Calculated properties

At the r2SCAN0 level, tetragonal thallium indium selenide shows a cell length a of 8.163 Å and a c-axis length of 6.876 Å. Measurements on it find a = 8.075 Å.